Task: estimate the HSE06 result for Sn2RbCsO3 (C2) (keeping the CsKSn2O3 lattice).
Answer: theoretical band gap 2.1 eV

Task: estimate the HISS result for InGa2AsSb2 (Imm2).
Answer: theoretical band gap 0.6 eV

Task: estimate the HSE06 result for Al5AgY3 (P-62m).
Answer: theoretical band gap 0.0 eV

Task: estimate the LDA result for BiIn2LaTe4 (P2/m).
Answer: theoretical band gap 0.0 eV

Task: estimate the GW (G0W0@PBE) result for B1 caesium fluoride ((001)-plane biaxial strain: +2.25%).
Answer: theoretical band gap 8.0 eV
When unstrained CsF (rock salt, Fm-3m) is measured, the band gap is 9.8 eV (mostly low-temperature values).

Q: What does HSE06 give for ordered CrIn0.5Ga0.5O4 (Imm2) (remark: doubtful)?
A: The theoretical band gap is 1.3 eV.

Task: estimate the MN12-SX result for TaNaCs2Te2Se2 (C2).
Answer: theoretical band gap 2.3 eV

Q: What does HSE06 give for ordered Ba0.5Sr0.5NiRuGe2 (C222)?
A: The theoretical band gap is 0.0 eV.

Q: What does r2SCAN give for PbSnGe4 (Imm2) (+4.5% shear deformation between [010] and [100])?
A: The theoretical band gap is 0.0 eV.

Q: What does DD-r²SCANH give for ordered PtSe0.5S0.5 (Fmmm) (uniaxially strained by -1.5% along [100])?
A: The theoretical band gap is 1.0 eV.

Q: What does optB86b-vdW give for SnAgSr (P63/mmc)?
A: The theoretical band gap is 0.0 eV.

Q: What does rVV10 give for CdAl2SnO6 (P-3m1)?
A: The theoretical band gap is 0.0 eV.

Q: What does HSE12 give for TaHfSi (Fmmm)?
A: The theoretical band gap is 0.0 eV.

Q: What does HSE06 give for CrLu2O6 (I-42m) (+3% shear deformation between [110] and [001])?
A: The theoretical band gap is 3.6 eV.

Task: estimate the PBEsol+D3 result for AlPSSe3 (P1).
Answer: theoretical band gap 1.0 eV

Task: estimate the MN12-SX result for distrontium germanide (Sr2Ge) (Fm-3m) ([111] axis strained by -1.5%, remaining dimensions unchanged).
Answer: theoretical band gap 0.8 eV

Q: What does GLLB-SC give for ordered Cs0.5Rb0.5Te (Pmc21)?
A: The theoretical band gap is 2.1 eV.

Task: estimate the HSE06 result for ordered Cs0.25Rb0.75NaSe0.5Te0.5 (I4mm).
Answer: theoretical band gap 2.8 eV

Q: What does rVV10 give for ordered InSe0.25S0.75 (Cm) (+1% (100) biaxial strain, out-of-plane dimension fixed) (remark: doubtful: the gap is so narrow that the bands may be crossed or inverted)?
A: The theoretical band gap is 0.1 eV.

Q: What does r2SCAN give for NbAlSrBaO6 (F-43m)?
A: The theoretical band gap is 3.5 eV.

Task: estimate the optB86b-vdW result for gallium orthoniobate (GaNbO4) (I-4m2) (keeping the AlNbO4 lattice).
Answer: theoretical band gap 1.6 eV

Q: What does r2SCAN give for monoclinic aluminum orthoniobate (C2/m)?
A: The theoretical band gap is 4.0 eV.

Q: What does HISS give for In7PAs6 (R3m) (+1% uniaxial strain along [11-20])?
A: The theoretical band gap is 0.9 eV.

Task: estimate the HSE06 result for ilmenite-type lithium metaniobate.
Answer: theoretical band gap 5.5 eV
In the lab, LiNbO3 (R3c) shows an optical gap of 3.81 eV (optical absorption).